First-principles data

Cu2In2S3Te in C2 by DFT-PBEsol => formation energy -0.4 eV per atom
orthorhombic MnFeInGa in No. 47 by SevenNet-l3i5 (machine-learned potential) => V/N 15 Å³ per atom
orthorhombic LaGaO3 in Pnma, -1.5% biaxial strain in the (001) plane by DFT-PBEsol (remark: without LO-TO splitting) => highest Γ-point phonon frequency 708 cm^-1
tetragonal Ti₂TaZrN₄ in No. 139 by MACE-MPA-0 (machine-learned potential) => isotropic shear modulus μ (Hill approximation) 105.2 GPa, VRH Young's modulus 278.6 GPa, single-crystal elastic constant C11 504.6 GPa, single-crystal elastic constant C12 140.3 GPa, single-crystal elastic constant C13 134.1 GPa, single-crystal elastic constant C33 542.0 GPa
PtAu5 in Cmmm, -3.6% biaxial strain in the (100) plane by DFT (LDA) => mean density of states in a window of roughly ±0.2 eV centred on EF 0.277 states/eV per atom
antifluorite magnesium silicide, -2% biaxial strain in the (111) plane by sX-LDA (remark: doubtful: the gap is so narrow that the bands may be crossed or inverted) => calculated lowest direct bandgap 2.017 eV; vs observed: unstrained Mg2Si (Fm-3m): smallest direct gap = 2.17 eV
tetragonal Zr₂Rh₂AsP in No. 115 by hybrid DFT (HSE06) (remark: doubtful: it includes the strain energy of another functional's geometry) => ΔH_mix relative to ZrRhAs (F4̄3m) and ZrRhP (F4̄3m) 4.964 meV atom⁻¹
tetragonal Ca₃LaFe₄C₄ in No. 107 by DFT (r2SCAN) => volumetric mass density 4.503 g cm⁻³, average nearest-neighbor distance 2.236 Å, a 4.887 Å, c-axis lattice parameter 16.38 Å, avg. distance from Ca to its 13 NNs 3.109 Å, avg. distance from La to its 13 NNs 3.082 Å
tetragonal SrCuGe in No. 109 by HSEsol (remark: without LO-TO splitting) => highest Γ-point phonon frequency 204 cm^-1
ZrTiC2 in P-3m1, on the lattice of ZrTiN2 by hybrid DFT (HSE06) => calculated energy gap 0.0 eV
orthorhombic K₂OsO₂Br₂Cl₂ in No. 69 by MACE-MPA-0+D3(BJ) (machine-learned potential) => V/N 27 Å³ per atom
PbTiO3 in P21/m, +3% biaxial strain in the (100) plane, other dimensions held by DFT (r2SCAN) (remark: without LO-TO splitting) => highest Γ-point phonon frequency 794 cm^-1; vs observed: unstrained PbTiO3 (tetragonal perovskite, P4mm): highest zone-centre phonon = 626.8 cm⁻¹ (ceramic, 300 K, unpolarised Raman)
orthorhombic MgHgTe₂ in No. 31 by TPSS => V/N 33 Å³ per atom
monoclinic Mg₂Cd₃Se₂S₃ in No. 8 by DFT-PBEsol => ε∞ (isotropic average) 5.696, directionally averaged long-wavelength refractive index 2.387
orthorhombic TiGaSi in No. 63, +2.4% biaxial strain in the (001) plane by DFT (r2SCAN) => a 3.733 Å, lattice parameter b 13.92 Å, c-axis lattice parameter 3.561 Å, volumetric mass density 5.229 g cm⁻³, average nearest-neighbor distance 2.551 Å, shortest Ga nearest-neighbour distance 2.580 Å
trigonal SrMgPd₂Zn₂ in No. 164 by OFR2 => formation energy -0.5 eV per atom
rhombohedral InAl₄P₄Sb in No. 160 by DFT-PBEsol => V/N 23 Å³ per atom
TaCuAl in I4mm by DFT-PBEsol => phonon-limited in-plane resistivity ρab at 300 K 13.47 micro-ohm cm, ρc (phonon-limited, 300 K) 42.60 micro-ohm cm, λ 0.348, electronic mean free path at T = 300 K 8.606 nm
monoclinic Ba₂LaNbO₆ in No. 12 by DFT-PBEsol => V/N 16 Å³ per atom; vs observed: volume = 15.61 Å³/atom (300 K, diffraction)
Co2NiAl in P4/mmm, -3% uniaxial strain along [110] by DFT (LDA) => V/N 10 Å³ per atom
rhombohedral CaBr₂ (calcium bromide) in No. 166 by M05 => calculated lowest direct bandgap 7.020 eV
tetragonal Nb₇Pt in No. 139, on the lattice of V7Pt by DFT-PBEsol => frequency of the lowest Γ-point optical mode (negative values denote imaginary frequencies) 169.9 cm^-1
Co2FeSi in Fm-3m, -2.4% uniaxial strain along [001] by MACE-MPA-0 (machine-learned potential) => frequency of the lowest Γ-point optical mode (negative values denote imaginary frequencies) 199.4 cm^-1
BaAu2SiTe3Se in P1, +1.6% uniaxial strain along [100], other dimensions held by DD-r2SCANH => calculated lowest direct bandgap 1.780 eV
tetragonal Ti₄Mn in No. 87 by r2SCAN+rVV10 => V/N 15 Å³ per atom
rhombohedral Ga₃AlN₂Sb₂ in No. 160 by DFT-PBEsol => frequency of the lowest Γ-point optical mode (negative values denote imaginary frequencies) 26.60 cm^-1
Pt2CuSi in P4/mmm by DFT (r2SCAN) => electrical resistivity at 300 K 16 micro-ohm cm
Ag3Cu2 in Fmmm by DFT (r2SCAN) => a 4.010 Å, lattice parameter b 4.016 Å, c-axis lattice parameter 18.59 Å, volumetric mass density 9.996 g cm⁻³, average nearest-neighbor distance 2.632 Å, avg. distance from Ag to its 12 NNs 2.846 Å
cubic V₂MoRu in No. 225 by PBEsol+SOC => mean density of states in a window of roughly ±0.2 eV centred on EF 0.502 states/eV per atom
CrB-type calcium monosilicide by BEEF-vdW => V/N 24 Å³ per atom; vs observed: volume = 24.22 Å³/atom (diffraction)
cubic SrCaRuH₆ in No. 216 by hybrid DFT (HSE06) => calculated energy gap 3.8 eV
trigonal In₃GaB₂P₆ in No. 156, on the lattice of In3GaB2As6 by PET-OMat-S+D3(BJ) (machine-learned potential) => frequency of the lowest Γ-point optical mode (negative values denote imaginary frequencies) 35.79 cm^-1